First-principles data

| Formula | Space group | Theory | Proportion of atoms other than O and H forming aqueous or gaseous species at 0.8 V and pH 1 [%] | Volume ratio of oxygen-containing solid products to the parent phase at pH 1 and 0.8 V | Aqueous decomposition free energy ΔG_pbx at 0.8 V and pH 1 [eV atom⁻¹] |
|---|---|---|---|---|---|
| HgPt2Se3 | P-3m1 | a Pourbaix diagram (r2SCAN, with tabulated energies of ions and oxides) | 50 | 0.0 | 0.05 |
| PtTe | R-3m, rhombohedral | a Pourbaix diagram (r2SCAN, with tabulated energies of ions and oxides) | 50 | 0.0 | 0.43 |
| L10 PtHg | - | a Pourbaix diagram (r2SCAN, with tabulated energies of ions and oxides) | 0.00 | 0.0 | 0.08 |
| PtHg3 | P4/nmm, tetragonal | a Pourbaix diagram (r2SCAN, with tabulated energies of ions and oxides) | 0.00 | 0.0 | 0.06 |